DFT results

formula, space group, case, theory, remark, result, observed
MoWNbTa, I4/mmm, "(001) biaxial strain, ε∥ = -1.5%, ε⊥ = 0", DFT-PBEsol, -, "density of states within about 0.2 eV of the Fermi level 0.569 states/eV per atom; energy relative to the unstrained cell 13.99 meV/atom; mean in-plane stress, positive in tension -9.377 GPa", -
luzonite Cu₃AsS₄, -, -, DFT-r2SCAN, -, density 4.511 g/cm³; mean distance to the nearest neighbour 2.268 Å; lattice constant a 5.259 Å; lattice constant c 10.48 Å; mean distance from the As site to its 4 nearest neighbours 2.261 Å, "density = 4.4 g/cm³ (luzonite, specific gravity of mineral), a = 5.29, c = 10.438 Å (single crystal, single-crystal X-ray diffraction)"
ZrHfCa₂Sb₄, P2/m, -, MACE-MPA-0 (machine-learned potential), without LO-TO splitting, highest zone-center phonon frequency 194 cm-1, -
CuSnBi, F-43m, -, PBEsol+D3(BJ), -, elastic constant C11 126.6 GPa; elastic constant C12 57.10 GPa; elastic constant C44 -0.12 GPa, -
ZnLa₃N₃, P4/mmm, -, PET-OMat-S (machine-learned potential), -, elastic constant C44 57.29 GPa; Poisson's ratio (Hill average) 0.269; longitudinal speed of sound in a polycrystal 5.229 km/s; transverse speed of sound in a polycrystal 2.941 km/s; elastic Debye temperature 369.3 K, -
Ga₃AuBa, I4mm, -, DFT-r2SCAN, -, density 7.977 g/cm³; mean distance to the nearest neighbour 2.810 Å; lattice constant a 4.525 Å; lattice constant c 11.05 Å; mean distance from the Ga site to its first shell of neighbours 2.684 Å, -
SnNi₂Sc₂, Cmmm, -, DFT-HSE06, -, density of states within about 0.2 eV of the Fermi level 0.390 states/eV per atom, -
V₂Nb, I4₁/amd, -, HISS, -, density of states within about 0.4 eV of the Fermi level 1.010 states/eV per atom, -
Hf2TiN, Immm, -, DFT-r2SCAN, -, volume 16.2 Å³/atom, -
AlGaB₂N₄, Pm, -, mTASK, -, hole mass (harmonic mean over directions) 0.686 m_e, -
AgYBaSSe₂, Cmcm, -, DFT-r2SCAN, -, static dielectric constant 15.5, -
LaAl2GaN4, Pmm2, -, DFT-r2SCAN, -, formation energy -1.12 eV/atom, -
hexagonal TiB₂, -, -, DFT-r2SCAN, -, density of states within about 0.4 eV of the Fermi level 0.128 states/eV per atom; shear modulus (Hill average) 267.2 GPa; Young's modulus (Hill average) 597.0 GPa; elastic constant C11 678.7 GPa; elastic constant C12 66.77 GPa; elastic constant C13 101.2 GPa, "shear modulus = 259 GPa (polycrystal, dynamic resonance), Young's modulus = 570 GPa (ceramic, commercial tile, manufacturer's static value), C11 = 690 GPa (single crystal), C12 = 56.5 GPa (single crystal, 300 K, rectangular parallelepiped resonance), C13 = 101 GPa (hexagonal)"
AcCsTe₂, P6₃/mmc, -, PET-MAD-S 1.6 (machine-learned potential), -, elastic constant C44 15.22 GPa; Poisson's ratio (Hill average) 0.233; longitudinal speed of sound in a polycrystal 2.768 km/s; transverse speed of sound in a polycrystal 1.632 km/s; elastic Debye temperature 150.9 K, -
Mo₄Ti₃Ta, Pmm2, -, DFT-r2SCAN, -, volume 16.4 Å³/atom, -
Ru₂GeAl, P4/mmm, -, DFT-PBEsol, without LO-TO splitting, highest zone-center phonon frequency 341 cm-1, -